DFT results

Task: estimate the GGA-PBEsol result for orthorhombic NaTaO3 (Pnma) (at 4 GPa).
Answer: unit cell dimension a 5.484 angstrom, lattice parameter b 7.715 angstrom, length of lattice vector c 5.407 angstrom, crystal density 7.315 g cm⁻³, mean nearest-neighbour distance 2.047 angstrom and shortest Na nearest-neighbour distance 2.340 angstrom
Experiment gives NaTaO3 (Pnma) a = 5.658, b = 7.931, c = 5.588 Å (diffraction, on the paper's own axes). Experiment gives NaTaO3 (perovskite type, Pnma) at ambient pressure a density of 7.119 g/cm³ (X-ray cell volume).

Q: What does MEAM (force field) give for V (vanadium metal) (Im3̄m) (at 6 GPa)?
A: The cell volume per atom is 13.4 Å³/atom.
As measured, V (Im-3m) at ambient pressure has a volume of 13.94 Å³/atom (diffraction).

Task: estimate the mBJ result for Hf1 O6 Sr2 Ti1 (Amm2) (remark: doubtful).
Answer: mh* (harmonic average over directions) 1.605 mₑ

Q: What does GGA-PBE give for TiSiC2 (P3m1) (+3.6% biaxial strain in the (0001) plane)?
A: The unit cell dimension a is 3.312 angstrom, the length of lattice vector c is 20.94 angstrom, the crystal density is 3.338 g cm⁻³, the mean nearest-neighbour distance is 1.962 angstrom, the shortest Si nearest-neighbour distance is 1.894 angstrom and the maximum first-shell bond length around silicon is 2.005 angstrom.

Q: What does GGA-PBEsol give for WN (tungsten mononitride) (P6₃/mmc)?
A: The formation energy per atom is -0.42 eV/atom.
Measurements on WN (δ, WC-type, P-6m2) find a formation enthalpy of -24.5 kJ/mol (298 K).

Q: What does WC give for Ge1 Hf2 O8 Zr1 (Pmm2)?
A: The cell volume per atom is 10.8 Å³/atom.

Task: estimate the GGA-PBE result for Hg1 S1 Te1 Zn1 (Pmm2).
Answer: cell volume per atom 28.0 Å³/atom

Task: estimate the HSE06@PBE result for WO₃ (tungstic oxide) (Pm3̄m) (-2% (110) biaxial strain).
Answer: theoretical direct gap Eg,dir 3.031 eV
In the lab, unstrained WO3 (P21/c) shows a smallest direct gap of 3.5 eV (direct optical gap, photoelectrochemical).

Task: estimate the LAK result for As2 Ba1 Co2 (I4/mmm).
Answer: DOS within ~0.2 eV of EF 0.657 states/eV per atom, near-EF spin polarization 30.93 % and largest local spin magnetic moment μ_spin 0.603 μB

Q: What does vdW-DF give for a sheet of Mo1 Se1 Te1 (remark: doubtful)?
A: The VBM depth below vacuum is 4.79 eV.

Task: estimate the PW91 result for defect chalcopyrite CdGa2Te4 (I-4) (-2% biaxial strain in the (100) plane).
Answer: theoretical direct gap Eg,dir 1.176 eV

Task: estimate the HSE06@PBE result for MgZnO2 (Cm) (at 6 GPa).
Answer: theoretical direct gap Eg,dir 3.874 eV
Experimentally, MgZnO2 (alloy, P63mc) has a band gap of 4.5 eV (film).

Task: estimate the GGA-PBE result for N6 Nb5 Ta1 (P6̄m2) (-1.2% (0001) biaxial strain).
Answer: cell volume per atom 10.5 Å³/atom

Task: estimate the DFT-LDA result for A-type yttrium(III) oxide (P3̄m1) (shear strain of +4.5% between the [112̄0] and [0001] directions).
Answer: one-third of the trace of the high-frequency dielectric tensor 4.485
Experiment gives unstrained Y2O3 (Ia-3) an electronic permittivity of 3.64.

Task: estimate the PBE+D3(BJ) result for ordered AlSe₀.₂₅S₀.₇₅ (P3m1) (remark: without LO-TO splitting).
Answer: ω_max(Γ) 492 cm⁻¹

Task: estimate the GGA-PBEsol result for Ca1 Ir1 O6 Sc1 Sr1 (F4̄3m).
Answer: cell volume per atom 12.4 Å³/atom

Q: What does DFT-LDA give for Bi₂O₂Se (bismuth oxyselenide) (I4/mmm) (uniaxial strain ∥ [001]: +4.5%)?
A: The E_strained − E_unstrained is 11.74 meV atom⁻¹ and the uniaxial stress (+ tensile, − compressive) is 4.731 GPa.

Q: What does r²SCAN give for ZrNb3C4 (R-3m)?
A: The DOS within ~0.2 eV of EF is 0.314 states/eV per atom.

Q: What does SevenNet-0 (machine-learned potential) give for LaCrO3 (Pm-3m) (remark: not the ground state)?
A: The cell volume per atom is 12.1 Å³/atom.
Measurements on it find a volume of 11.86 Å³/atom (diffraction).

Q: What does r²SCAN give for Re1 S4 W1 (P6̄m2)?
A: The magnetic moment is 0.15 Bohr magnetons per atom.

Q: What does GGA-PBE give for O2 Pb1 S1 Ti1 (P4/mmm)?
A: The formation energy per atom is -1.73 eV/atom.

Q: What does GGA-PBEsol give for Ge (germanium)?
A: The cell volume per atom is 22.8 Å³/atom.
Experimentally, it has a volume of 22.64 Å³/atom (298 K, diffraction).

Task: estimate the GGA-PBE result for Zn6Se5Te (P3m1).
Answer: mh* (harmonic average over directions) 0.268 mₑ, Hill-averaged shear modulus GH 25.55 GPa, VRH-averaged elastic modulus E 66.10 GPa, C11 89.35 GPa and C12 39.11 GPa

Task: estimate the MACE-MPA-0 (machine-learned potential) result for Hf1 O6 Pb2 Ti1 (P4mm) (remark: without LO-TO splitting).
Answer: ω_max(Γ) 720 cm⁻¹

Task: estimate the PET-OMat-S (machine-learned potential) result for antiperovskite Ti3InC (Pm-3m).
Answer: cell volume per atom 15.3 Å³/atom

Task: estimate the PET-OMAD-S (machine-learned potential) result for BAl3P2As2 (P3m1).
Answer: C44 37.39 GPa, ν_VRH 0.278, empirical-model Hv 6.636 GPa, isotropic aggregate VP 6.632 km/s, isotropic aggregate VS 3.675 km/s and Debye temperature from elastic constants 453.9 K

Task: estimate the GGA-PBEsol result for Cd1 O3 Zn2 (Cm).
Answer: cell volume per atom 13.2 Å³/atom

Task: estimate the GGA-PBEsol result for ordered HfGe₀.₅Si₁.₅ (C2).
Answer: DOS within ~0.2 eV of EF 0.302 states/eV per atom

Q: What does PET-OMat-S (machine-learned potential) give for CaCN₂ (calcium carbodiimide) (R3̄m) (uniaxial strain ∥ [112̄0]: -1.2%)?
A: The cell volume per atom is 14.8 Å³/atom.
Experiment gives unstrained CaCN2 (R-3m) a volume of 14.54 Å³/atom (diffraction).

Task: estimate the GGA-PBE result for Cu1 Ge1 O2 (P4/nmm) (at 5 GPa).
Answer: volumetric change -5.925 %

Task: estimate the GGA-PBE result for ordered Sc₀.₇₅In₀.₂₅N (R3̄m).
Answer: unit cell dimension a 3.234 angstrom, length of lattice vector c 31.39 angstrom, crystal density 5.354 g cm⁻³, mean nearest-neighbour distance 2.266 angstrom, shortest In nearest-neighbour distance 2.327 angstrom and maximum first-shell bond length around indium 2.327 angstrom

Q: What does GGA-PBE give for AlPO₄ (aluminum orthophosphate) (P2₁) (-3% (010) biaxial strain)?
A: The maximum first-shell bond length around aluminum is 1.758 angstrom and the strain along the (010) plane normal is 0.352 %.